Computed values

With DFT (r2SCAN), we obtain for L12 Ni3Sn (space group Pm-3m) a bulk modulus of 187 GPa.
With DFT (r2SCAN), we obtain for PtRhF₆ (space group P1̄) a density ρ of 6.88 g/cm^3, a decomposition energy (negative if stable) of 36 meV atom⁻¹ and a cohesive energy (E_coh) of 3.59 eV atom⁻¹.
Calculations on SiPN₃ (space group Cm) with DFT (r2SCAN) yield a ΔEf of -0.8 eV atom⁻¹.
With DFT (r2SCAN), we obtain for TiBeSi₂ (space group P4/nmm) a cell volume per atom of 13 Å3/atom.
With DFT (r2SCAN), we obtain for Na₂MnGeS₄ (space group I4̄) a magnetic moment per atom of 0.0 μB per atom.
Calculations on CsLaGeS₄ (space group P2₁) with DFT (PBE) yield a ΔEf of -1.4 eV atom⁻¹.
Calculations on Cs₅CuSe₃ (space group R3m) with DFT (PBE) yield a ΔEf of -0.9 eV atom⁻¹.
Calculations on Ca₄VO₅ (space group R3̄m) with r²SCAN+U+rVV10 yield a ΔEf of -3.1 eV atom⁻¹.
Calculations on Mn₄F₁₁ (space group P1) with r²SCAN+U+rVV10 yield a cell volume per atom of 13 Å3/atom.
With the RPA on formation and cohesion (on PBEsol's orbitals), we obtain for Sc₂Ir₅AlB₂ (space group P4/mbm) a random-phase-approximation (RPA) formation energy of -0.96 eV atom⁻¹.
Calculations on KVO₃ (space group C2/c) with DFT (r2SCAN) yield a cell volume per atom of 15 Å3/atom. Measurements on KVO3 (Pbcm) find a volume of 15.87 Å³/atom (diffraction).
Calculations on Rh2Cu5 (space group R-3m) with DFT (r2SCAN) yield a density ρ of 10.10 g/cm^3, a decomposition energy (negative if stable) of 38 meV atom⁻¹, a cohesive energy (E_coh) of 4.30 eV atom⁻¹ and a DOS at EF of 0.57 per eV per atom.
Calculations on NaCu2O3 (space group Cmmm) with DFT (r2SCAN) yield a cell volume per atom of 12 Å3/atom.
With DFT (r2SCAN), we obtain for CsNbCl6 (space group F-43m) a ΔEf of -1.8 eV atom⁻¹.
Calculations on Li₅AgS₃ (space group Imm2) with r²SCAN+rVV10 yield a magnetic moment per atom of 0.0 μB per atom.
With DFT (r2SCAN), we obtain for Si₉P₄H₁₈ (space group R3) a ΔEf of 0.0 eV atom⁻¹.
Calculations on Cu5ScS4 (space group C2/m) with hybrid DFT (HSE06) yield a calculated Eg^dir of 1.56 eV.
Calculations on MnO(OH)₂ (space group C2/m) with r²SCAN+U yield a magnetic moment per atom of 0.0 μB per atom.
With DFT (r2SCAN), we obtain for YNi₈BeSi₄ (space group I4/mcm) a ΔEf of -0.6 eV atom⁻¹.
Calculations on LiCeOs2B8 (space group Amm2) with DFT (r2SCAN) yield a cell volume per atom of 10 Å3/atom.
With DFT (r2SCAN), we obtain for CaBeSiO₄ (space group P1̄) a ΔEf of -3.2 eV atom⁻¹.
Calculations on MnZnGe (space group P4/nmm) with DFT (r2SCAN) yield a cell volume per atom of 16 Å3/atom.
Calculations on NaZn₂InS₄ (space group R3̄m) with DFT (r2SCAN) yield a calculated band gap Eg of 2.6 eV.
With DFT (PBE), we obtain for NaTaN₂ (space group R3̄m) a density ρ of 7.93 g/cm^3 and a cohesive energy (E_coh) of 5.84 eV atom⁻¹.
With r²SCAN+U, we obtain for SrAcMnFeO6 (space group P63/mmc) a ΔEf of -2.7 eV atom⁻¹.
Calculations on Cs2Co2O5 (space group Cmc21) with r²SCAN+U yield a calculated Eg^dir of 1.71 eV.
Calculations on Li2HfCl4F2 (space group I4/mmm) with r²SCAN+rVV10 yield a bulk modulus of 24 GPa.
Calculations on Ra₂BaPtPo₂ (space group P3̄m1) (compare: mixture) with RPBE against the same mixture yield a RPBE energy relative to the mixture of competing phases of 64 meV atom⁻¹.
With DFT (r2SCAN), we obtain for EuZnSn (space group P63/mmc) a bulk modulus of 43 GPa.
With r²SCAN+rVV10, we obtain for AcRhTe (space group P2₁3) a calculated band gap Eg of 0.0 eV.
Calculations on ordered Cs₀.₅Li₀.₅MgBi (space group Pmm2) with HSEsol yield a cell volume per atom of 31 Å3/atom.
Calculations on FrCsTe (space group P6̄2m) with r²SCAN+rVV10, harmonic yield a lowest zone-center optical phonon frequency from r2SCAN (imaginary modes shown as negative) of 28 cm-1, a r2SCAN wavenumber of the highest optical mode at Γ excluding the non-analytical term of 94 cm-1, a DFT (r2SCAN) frequency of the lowest-lying period-doubling lattice mode (imaginary taken as negative) of 16 cm-1, a wavenumber of the largest imaginary mode at the r²SCAN level (written as negative, 0 if absent) of 0 cm-1, a maximum phonon energy ħω_max (r²SCAN) of 105 cm-1 and a mode-averaged phonon frequency ω_avg from the r2SCAN meta-GGA of 51 cm-1.